La3Mg7Pd4 in C2/m by r2SCAN → ρλ figure of merit along the worst transport axis 34.0 ×10⁻¹⁶ Ω m²
DyVO4 in I41/amd by r2SCAN → compression modulus 145 GPa [lab value: bulk modulus 118 GPa (powder, high-pressure X-ray diffraction in boron nitride)]
InOs2Pa2 in P4/mbm, #127 by r2SCAN → Vzz(In) 6.70 ×10²¹ V/m², indium electric field gradient (EFG) asymmetry parameter 0.00, magnitude of the In quadrupole coupling constant 125 MHz, frequency of the uppermost In NQR line 20.8 MHz
PuSrBa2O6 in P21/c, #14 by r2SCAN → minimum Pu–O interatomic distance 2.05 angstrom, minimum Sr–O interatomic distance 2.46 angstrom, minimum Ba–O interatomic distance 2.66 angstrom
CaLa2MgN in P4/mmm by r²SCAN+rVV10 → ρλ figure of merit along the worst transport axis 17.7 ×10⁻¹⁶ Ω m²
Ba3As2S8 in R-3m, #166 by r²SCAN+rVV10 shifted to the HSE06 gap → theoretical absorption edge offset above Eg 0.44 eV, E_onset (direct absorption, α = 10/μm) 3.47 eV, α_direct at λ = 589 nm 0.0054 per μm, ideal solar cell efficiency for a 0.5 μm thick absorber with direct absorption only 14.1 %
Sn4Pd2Sb in R-3m, #166, 121Sb Mössbauer spectroscopy by r2SCAN → Sb isomer shift relative to InSb -2.62 mm/s, eQV_zz(Sb) -5.75 mm/s, Vzz(Sb) 13.1 ×10²¹ V/m², antimony electric field gradient (EFG) asymmetry parameter 0.00
rhombohedral TiBaO3 in R3m, #160 by r2SCAN → compression modulus 115 GPa [lab value: bulk modulus 124 GPa (rhombohedral perovskite, 175 K, high-pressure neutron powder diffraction)]
GaMnV6 in Pm-3, #200 by r2SCAN → volume per atom 13.2 Å3/atom
IrMnGe2 in C2/m, #12 by r2SCAN → theoretical electronic band gap Eg with SOC included 0.00 eV
NaAgReCl6 in P-31c by r²SCAN+rVV10 → 4d orbital population per Ag atom (occupied states) 9.9, occupied Ag 4d band centre relative to the VBM -2.11 eV, 5d orbital population per Re atom (occupied states) 5.0, occupied Re 5d band centre relative to the VBM -3.12 eV, 3p orbital population per Cl atom (occupied states) 5.4, occupied Cl 3p band centre relative to the VBM -3.08 eV
HfSiTe in P4/nmm, #129 by r²SCAN+rVV10 → 5d orbital population per Hf atom (occupied states) 3.1, mean energy of the filled hafnium 5d states measured from the Fermi level -2.94 eV, 3p orbital population per Si atom (occupied states) 2.8, 5s orbital population per Te atom (occupied states) 1.7, mean energy of the filled tellurium 5s states measured from the Fermi level -11.59 eV, 5p orbital population per Te atom (occupied states) 4.3